DFT results

Calculations on Ca2AsCl (P3m1, no. 156) (+1.5% biaxial strain in the (0001) plane, indexed on the ordered cell) with hybrid DFT (HSE06) yield a calculated largest eigenvalue gap in the neighborhood of the Fermi level of 2.518 eV and a calculated E_gap (HOMO-LUMO) of 2.518 eV.

Calculations on a sheet of CaBiS2F (P4/nmm) (1 layer) with PET-OMat-S+D3(BJ) (machine-learned potential) yield a cleavage energy Ecl of 0.7 J/m^2.

Calculations on B2 AuMg (Pm-3m, no. 221) with DFT-PBEsol yield a formation energy per atom of -0.6 eV atom⁻¹.

Calculations on O on the F site (OF) in rocksalt lithium fluoride (site fraction 1/16) with DFT-PBEsol yield a cell length a of 4.014 Å, an average bond length at the dopant site (6 nearest neighbors) of 2.027 Å and a lattice volume change on a per-atom basis of 0.855 %.

Calculations on the neutral Si vacancy (VSi) (site 5 of 5) in SnSi5C6 (P3m1, no. 156) (simulation box of 36 atoms) with SCAN (remark: doubtful: the moment doesn't fit the electron count, so bands are partly filled on this k-mesh) yield a calculated largest eigenvalue gap in the neighborhood of the Fermi level of 0.325 eV and a calculated E_gap (HOMO-LUMO) of 0.000 eV.

With SevenNet-l3i5 (machine-learned potential), we obtain for PdNiGe2(100) (Pmn21, no. 31) (8.8 Å thick film) a surface energy σ of 1.0 J/m^2.

Calculations on a 2D sheet of SbInSe2Te with hybrid DFT (HSE06) (remark: doubtful) yield a valence band maximum below the vacuum level of 5.0 eV.

With DFT (r2SCAN), we obtain for SrAuSi3 (I4mm, no. 107) a cell length a of 4.409 Å, a cell length c of 9.980 Å, a crystal density of 6.316 g cm⁻³, an average nearest-neighbor distance of 2.673 Å and a closest atom–atom distance of 2.520 Å. In the lab, SrAuSi3 (I4mm) shows a = 4.409, c = 9.947 Å.

With DFT-PBE, we obtain for Ge on the Ga site (GeGa) in In3GaP2As2 (P-4m2, no. 115) (site fraction 1/4) a substitution energy E_sub of 1.0 eV.

With DFT-PBE, we obtain for Cd on the Al site (CdAl) (next to 3 Ag, 6 Al, 4 Co and 1 Ru) in Ru2Co3AgAl6 (P-3m1, no. 164) (16.7% Cd doping) a density of electronic states g(E) within roughly 0.4 eV on either side of the Fermi level of 0.595 states/eV per atom, a spin polarisation of the electronic states near the Fermi level of -11.14 %, a cell spin magnetic moment of 0.834 Bohr magnetons and a largest on-site spin moment of 0.736 Bohr magnetons.

With rev-vdW-DF2, we obtain for a 2D sheet of SnGeSe2 (Pmc21, no. 26) (3-layer) a cleavage energy Ecl of 0.6 J/m^2.

With CHGNet 0.3.0 (machine-learned potential), we obtain for C11b tungsten disilicide(001) (3.9 Å thick film) a surface energy σ of 0.8 J/m^2.